Calculations on triclinic Ba2LaRuO6 (space group P-1, #2) ((100) in-plane biaxial strain of +1%) with TPSSh (remark: not the ground state) yield a maximum local spin moment of 2.069 μB. Measurements on unstrained Ba2LaRuO6 (P-1) find an ordered moment of 1.96 μB (powder, for Ru, neutron diffraction). With AM05, we obtain for TiMoPt2Al4 (space group Pmmm) an E_form of -0.59 eV atom⁻¹. Calculations on trigonal Hg2Cd4SeTe5 (space group P3m1, #156) with r²SCAN yield a lowest ω_opt(Γ) (< 0 if imaginary) of 15.42 cm-1. Calculations on Si3C (space group Imm2) (-3% biaxial strain in the (001) plane) with CHGNet 0.3.0 (machine-learned potential) yield a lowest ω_opt(Γ) (< 0 if imaginary) of 91.06 cm-1. Calculations on cubic VRu2Ga (space group Fm-3m, #225) with r²SCAN yield an average volume per atom of 13.3 Å^3/atom. With MACE-MPA-0 (machine-learned potential), we obtain for monoclinic Y2SnS4 (space group C2/m, #12) a lowest ω_opt(Γ) (< 0 if imaginary) of 23.70 cm-1. Calculations on tetragonal ScTiO (space group P4/nmm, #129) with OFR2 yield a computed E_gap of 0.00 eV. Calculations on tetragonal ZrGaZn2 (space group I4/mmm, #139) (keeping the ZrGaAl2 lattice) with HSE (remark: without LO-TO splitting) yield an ω_max(Γ) of 236 cm-1. Calculations on triclinic NS2O (space group P-1, #2) with HSE06+D3(BJ) yield a computed minimum direct band gap of 3.457 eV. With r²SCAN, we obtain for trigonal Ga5AlPAs5 (space group P3m1, #156) a lattice parameter a of 3.970 Å, a length of lattice vector c of 19.64 Å, a crystal density of 4.838 g/cc and an average nearest-neighbour interatomic distance of 2.428 Å. With AM05, we obtain for hexagonal AuCuGa2O4 (space group P-6m2, #187) (at 4 gigapascals) an average volume per atom of 11.2 Å^3/atom. With GGA-PBEsol, we obtain for HfRuRhIn (space group F-43m) an electron-phonon resistivity at 300 K of 9.8 μΩ cm. Calculations on tetragonal AgCuScAlS4 (space group I-4, #82) with SOGGA11 yield a conduction-band effective mass of 1.21 m0. With DFT-LDA, we obtain for Ga4NP2As (space group Pm) a computed E_gap of 0.00 eV. Calculations on NaBaAgSnS4 (space group I-4) with GGA-PBEsol yield a computed E_gap of 1.05 eV. With PET-OMat-S (machine-learned potential), we obtain for tetragonal Ag2Ni2AsP (space group P4mm, #99) a lowest ω_opt(Γ) (< 0 if imaginary) of 47.90 cm-1. With optB86b-vdW, we obtain for tetragonal Fe5Al4Si (space group P4/mmm, #123) ((110) in-plane biaxial strain of +3%) a total magnetic moment per atom of 0.25 μB per atom. Calculations on GaAl2P3 (space group Imm2) (at 4 GPa) with r²SCAN yield an average volume per atom of 19.6 Å^3/atom. Calculations on cubic CoGaSn (space group F-43m, #216) with N12 (remark: without LO-TO splitting) yield an ω_max(Γ) of 215 cm-1. Calculations on monoclinic NiPtGeO6 (space group Cm, #8) with LDA+U yield an average volume per atom of 10.4 Å^3/atom. Calculations on hexagonal ScNiZn4 (space group P-6m2, #187) (keeping the YNiZn4 lattice) with OFR2 yield a computed E_gap of 0.00 eV. With DFT-LDA, we obtain for cubic V6PtZn (space group Pm-3, #200) an E_form of -0.25 eV atom⁻¹. Calculations on MgHfCu2 (space group P4/mmm) with GGA-PBEsol (remark: without LO-TO splitting) yield an ω_max(Γ) of 260 cm-1. With GGA-PBEsol, we obtain for tetragonal KCoO2 (space group P4/nmm, #129) ((001) in-plane biaxial strain of -1%) (remark: not the ground state) a lowest ω_opt(Γ) (< 0 if imaginary) of 97.38 cm-1.